C2H6N10O2 [P-1] by PET-OMat-S+D3(BJ) (machine-learned potential) => atomic volume 9.1 Å³/atom [observed: volume = 8.77 Å³/atom (298 K, diffraction)]
HfSnPtSe6 [R3, no. 146], under an applied pressure of 3 GPa by rev-vdW-DF2 => atomic volume 22.8 Å³/atom
CsPbGeO3F [P-6m2, no. 187] by HSE06 => atomic volume 21.5 Å³/atom
In5SnSb2AsTe [P1, no. 1], biaxially strained by +2% in the (001) plane by r2SCAN => atomic volume 35.1 Å³/atom
YbCuIn5 [P4/mmm, no. 123] by r2SCAN => atomic volume 23.1 Å³/atom
GaAlPAs [Pmm2, no. 25] by LDA => atomic volume 21.3 Å³/atom
In4Al3Sb7 [R3m, no. 160], 43% unlike-species pairs, R3m ordering by PET-OMat-S (machine-learned potential) => atomic volume 33.7 Å³/atom
Sr2BiI [R-3m] by r2SCAN => atomic volume 41.3 Å³/atom
Ni2SnSb [P-6m2, no. 187], biaxially strained by +0.75% in the (11-20) plane by PET-OMat-S (machine-learned potential) => atomic volume 17.5 Å³/atom
Ga2SiO5 [Cmcm, no. 63] by SevenNet-l3i5 (machine-learned potential) => atomic volume 10.4 Å³/atom
ordered Ga0.25Al0.75As [R3m, no. 160] by CHGNet 0.3.0 (machine-learned potential) => atomic volume 23.6 Å³/atom
WMo3S4Se2Te2 [P3m1], P3m1 order with 8% unlike pairs by PET-OMat-S+D3(BJ) (machine-learned potential) => atomic volume 19.5 Å³/atom
Ba4PtOI2 [P2/m, no. 10] by MACE-MPA-0 (machine-learned potential) => atomic volume 36.0 Å³/atom
C3H9ClSi [P21/m, no. 11], under an applied pressure of 1.5 GPa by r2SCAN+rVV10 => atomic volume 9.5 Å³/atom [observed: C3H9ClSi (P21/m) at ambient pressure: volume = 11.72 Å³/atom (157 K, diffraction)]
MnIr8 [I4/mmm] by PET-OMat-S (machine-learned potential) => atomic volume 14.2 Å³/atom
La2Li3AlSn4 [P-4m2, no. 115] by LDA => atomic volume 21.9 Å³/atom
V4Pd [Fmmm], at 8 GPa by SevenNet-l3i5 (machine-learned potential) => atomic volume 13.4 Å³/atom
Y3InN [Pm-3m, no. 221] by r2SCAN (remark: doubtful: two programs disagree under PBEsol) => atomic volume 22.3 Å³/atom
GaAlBAs2P [P1] by PET-OMat-S+D3(BJ) (machine-learned potential) => atomic volume 18.6 Å³/atom
Y6CP2S3 [C2/m, no. 12] by MACE-MPA-0 (machine-learned potential) => atomic volume 21.1 Å³/atom
ordered Mg0.5Zn0.5Se [P3m1, no. 156] by LDA => atomic volume 23.4 Å³/atom
wurtzite GeC [P63mc], -0.75% biaxial strain in the (0001) plane by LDA => atomic volume 11.5 Å³/atom
PdGa6 [P4/mmm, no. 123] by SevenNet-l3i5 (machine-learned potential) (remark: doubtful: it relaxed to a cell whose proportions differ from the given one's by over 8%) => atomic volume 18.5 Å³/atom
Cu4PbSiS4Se2 [Cm, no. 8], biaxially strained by -1.2% in the (001) plane by SevenNet-0 (machine-learned potential) => atomic volume 20.5 Å³/atom
Mg3Hg2STe4 [R3m, no. 160] by PET-OMat-S (machine-learned potential) => atomic volume 33.1 Å³/atom
NbTe2 [Fmm2, no. 42] by rVV10 => atomic volume 28.3 Å³/atom [observed: NbTe2 (C2/m): volume = 26.20 Å³/atom (diffraction)]
Cu3Ag [I4/mmm, no. 139] by PET-MAD-S 1.6 (machine-learned potential) => atomic volume 13.0 Å³/atom
SrNi2Sn2 [I4/mmm] by SevenNet-0 (machine-learned potential) => atomic volume 21.8 Å³/atom
C6H6N2O4S [Cc, no. 9], under an applied pressure of 1.5 GPa by HSE06+D3 => atomic volume 9.4 Å³/atom [observed: C6H6N2O4S (Cc) at ambient pressure: volume = 10.65 Å³/atom (291 K, diffraction)]
hexagonal FeGe [P6/mmm], +2.4% uniaxial strain along [11-20] by r2SCAN (remark: doubtful) => atomic volume 14.9 Å³/atom [observed: unstrained FeGe (P213): volume = 12.89 Å³/atom (diffraction)]
BaVAs2O8 [C2/m, no. 12] by CHGNet 0.3.0 (machine-learned potential) => atomic volume 15.2 Å³/atom [observed: BaVAs2O8 (P21/c): volume = 13.99 Å³/atom (diffraction)]
thortveitite-type In2Si2O7, uniaxial strain ε = -0.8% along [001] by PET-OMAD-S (machine-learned potential) => atomic volume 12.0 Å³/atom [observed: unstrained In2Si2O7 (C2/m): volume = 11.89 Å³/atom (300 K, diffraction)]